Computed values

Calculations on LiYSF2 in Cmcm with DFT-r2SCAN yield a volume per atom of 14 Å³ per atom. Calculations on LiAuSe in Cmme with r2SCAN+rVV10 yield a volume per atom of 21 Å³ per atom. With DFT-PBE, we obtain for LaIr₂P₂ in C2 a volume per atom of 19 Å³ per atom. As measured, Sc2Si2O7 (C2/m) has a volume of 11.47 Å³/atom (diffraction). With DFT-r2SCAN, we obtain for thortveitite (Sc₂Si₂O₇) in C2/m a volume per atom of 12 Å³ per atom. With r2SCAN+rVV10, we obtain for K₃NaNi₂As₄ in Pmmn a volume per atom of 24 Å³ per atom. Calculations on K₃LaSb₂ in I4̄2d with DFT-r2SCAN yield a volume per atom of 43 Å³ per atom. Calculations on LaRuSi₃ in I4mm with rev-vdW-DF2 yield a volume per atom of 18 Å³ per atom. With DFT-r2SCAN, we obtain for Cs2TeI6 in Fm-3m a volume per atom of 47 Å³ per atom. With DFT-PBE, we obtain for Zr₂ZnGa₆ in Pmmm (non-spin-polarized) a volume per atom of 18 Å³ per atom. Experimentally, CoSO4·H2O (C2/c) has a volume of 9.82 Å³/atom (diffraction). Calculations on kieserite-type CoSO₄·H₂O with DFT-r2SCAN yield a volume per atom of 10 Å³ per atom. Calculations on Sr2SbI in P63/mmc with r2SCAN+rVV10 yield a volume per atom of 39 Å³ per atom. Calculations on KFeI₄ in P1̄ with r2SCAN+rVV10 yield a volume per atom of 44 Å³ per atom. With r2SCAN+rVV10, we obtain for Cs4RbAgBi2 in R-3m a volume per atom of 46 Å³ per atom. Calculations on VSbO₄ in I4₁md with DFT-PBE yield a volume per atom of 11 Å³ per atom. Calculations on CaIrCd₂ in Cmcm with DFT-r2SCAN yield a volume per atom of 22 Å³ per atom. With DFT-HSE06, we obtain for KTlF₄ in P3₁21 a volume per atom of 16 Å³ per atom. In experiments on Na2S2O7 (P-1), the volume is 12.47 Å³/atom (diffraction). Calculations on Na₂S₂O₇ in P1 with DFT-PBE yield a volume per atom of 14 Å³ per atom. With DFT-r2SCAN, we obtain for Li3LuY2As4 in R-3m a volume per atom of 20 Å³ per atom. With DFT-r2SCAN, we obtain for Ba₃Tl₂P₄ in C2/c a volume per atom of 31 Å³ per atom. With DFT-PBE, we obtain for ZrMnP in Pnma a volume per atom of 15 Å³ per atom. With r2SCAN+rVV10, we obtain for Cu₁₃Ti₅Se₁₆ in I4̄ a volume per atom of 21 Å³ per atom. Experiment gives TlSbTe2 (R-3m) a volume of 32.93 Å³/atom (diffraction). With DFT-PBE, we obtain for TlSbTe₂ in R3̄m a volume per atom of 35 Å³ per atom. Calculations on Cs₃FeS₅ in C2/m with r2SCAN+rVV10 yield a volume per atom of 32 Å³ per atom. With DFT-r2SCAN, we obtain for MgTi₂CrPd₂ in P4/mmm a volume per atom of 15 Å³ per atom.